Simulation summary

Compound  Symmetry  Functional  Remark  Volume [Å^3/atom]  measured
LuAlH4F2  I4/mmm  r²SCAN  -  13.8  -
Zn₅VHf₆  Cmmm, orthorhombic  r²SCAN  doubtful  17.9  -
Cd₂SeS  Cmmm, orthorhombic  PBEsol  -  27.9  -
ZnAg₆O₈  Fm-3m, cubic  MACE-MPA-0 (machine-learned potential)  -  16.2  -
Zn2TaN3  C2/m  r²SCAN  -  10.5  -
TaNbMoMn  P4mm  r2SCAN+rVV10  -  15.4  -
Ni₂Fe₄Pd  P-1, triclinic  r²SCAN  -  12.1  -
chalcopyrite silver aluminum sulfide  -  GAM  -  22.4  volume 20.80 Å³/atom (diffraction)